Calculated properties

When HgZnAg$_{2}$As$_{2}$S$_{6}$ [P1] is calculated with PET-OMat-S (machine-learned potential) (remark: without LO-TO splitting), the highest zone-center phonon is 359 cm⁻¹.
When NbTaNa$_{6}$O$_{16}$ [C2] is calculated with SevenNet-l3i5 (machine-learned potential) (remark: without LO-TO splitting), the highest zone-center phonon is 935 cm⁻¹.
When Ga$_{3}$Fe$_{3}$N$_{4}$Cl$_{4}$ [Imm2] is calculated with PBEsol, the magnetic moment is 0.82 μB per atom.
We ran PBEsol on a nanosheet of Sc$_{2}$SeTe$_{2}$ (uniaxial strain ε$_{yy}$ = +1.2%, y in-plane and ⊥ shortest lattice vector) (remark: doubtful) and found that its electron effective mass is 0.51 electron masses.
When KRbH$_{4}$N$_{2}$ [Pm] is calculated with LDA, the lattice constant a is 4.553 Å, the lattice constant b is 3.688 Å, the lattice constant c is 6.095 Å, the density is 2.567 g/cm³, the mean distance to the nearest neighbour is 1.465 Å and the β of the conventional cell is 98.19 °.
We ran PBE on Al4As3Sb [Pmm2] (-2.4% biaxial strain in the (100) plane) (remark: without LO-TO splitting) and found that its highest zone-center phonon is 372 cm⁻¹.
When Ni$_{2}$Sc [Fd$\bar{3}$m] is calculated with PBE+rVV10L, the density of states within about 0.2 eV of the Fermi level is 0.769 states/eV per atom.
When Ga$_{3}$N$_{2}$P [P3m1] is calculated with r2SCAN, the volume is 14.1 Å³ per atom.
We ran LDA on manganese selenogallate (MnGa$_{2}$Se$_{4}$) [I$\bar{4}$2m] (biaxial ε$_{∥}$ = -1.6%, (001) plane) and found that its magnetic moment is 0.00 μB per atom.
Measurements on CdSiO3 (P21/c) at ambient pressure find a volume of 12.62 Å³/atom (293 K, diffraction). When cadmium metasilicate (CdSiO$_{3}$) [C2/m] (pressure: 6 GPa) is calculated with PET-OMAD-S (machine-learned potential), the volume is 10.3 Å³ per atom.
When KInP2O7 [C2] is calculated with PBEsol, the density is 3.076 g/cm³, the mean distance to the nearest neighbour is 1.700 Å, the lattice constant a is 7.299 Å, the lattice constant b is 8.844 Å, the lattice constant c is 5.534 Å and the β of the conventional cell is 97.75 °.
We ran r2SCAN on Nb$_{5}$N$_{6}$ [P6$_{3}$/mcm] (biaxial ε$_{∥}$ = +1.5%, (0001) plane) and found that its strain normal to the (0001) plane is -0.887 %.
When AlB$_{3}$P$_{4}$ [P$\bar{6}$m2] is calculated with LDA, the formation energy is 0.42 eV per atom.
We ran PBE on ordered Hg$_{0.5}$Zn$_{0.5}$S [P3m1] (uniaxial strain ε = +0.8% along [0001]) and found that its volume is 23.5 Å³ per atom.
When Al$_{2}$Ga$_{2}$AsP$_{3}$ [Fmm2] (uniaxial strain ∥ [010]: +2%, transverse dimensions constant) is calculated with SevenNet-l3i5 (machine-learned potential), the energy relative to the unstrained cell is 3.488 meV/atom and the uniaxial stress, positive in tension is 2.569 GPa.
When BaMnSb2 [I-4m2] (at 8 GPa) is calculated with PBEsol, the magnetic moment is 0.00 μB per atom.
When GaAg$_{2}$Tb [Fm$\bar{3}$m] (uniaxial strain ε = -2.4% along [001]) is calculated with PBEsol, the density of states within about 0.2 eV of the Fermi level is 1.991 states/eV per atom, the mean Fermi velocity is 1.287 10⁵ m/s, the spin polarisation near the Fermi level is -82.53 %, the largest spin moment on one atom is 5.761 μB, the energy relative to the unstrained cell is 1.000 meV/atom and the uniaxial stress, positive in tension is -0.679 GPa.
We ran PET-OMat-S+D3(BJ) (machine-learned potential) on ZnSnS3 [R3c] and found that its volume is 20.1 Å³ per atom.
We ran PBEsol on a nanosheet of Zn$_{2}$PBr (remark: doubtful) and found that its electron affinity is 4.05 eV.
When CoNi4Si10 [R-3m] (at 3 GPa) is calculated with PBE, the volume is 13.1 Å³ per atom.
When ordered CdS$_{0.6}$Se$_{0.4}$ [R3m] (biaxial ε$_{∥}$ = +1%, (0001) plane) is calculated with PET-OMAD-S+D3(BJ) (machine-learned potential), the volume is 25.5 Å³ per atom.
We ran SevenNet-0+D3(BJ) (machine-learned potential) on YSc$_{6}$N$_{7}$ [Immm] and found that its lowest optical phonon at the zone centre (negative if imaginary) is 122.3 cm⁻¹.
When Tl$_{2}$Cs$_{2}$I$_{3}$Cl$_{3}$ [R3m] is calculated with LDA, the electron effective mass is 0.23 electron masses.
We ran PET-OMat-S (machine-learned potential) on TaTe4 [P4/mcc] and found that its formation energy is -0.27 eV per atom.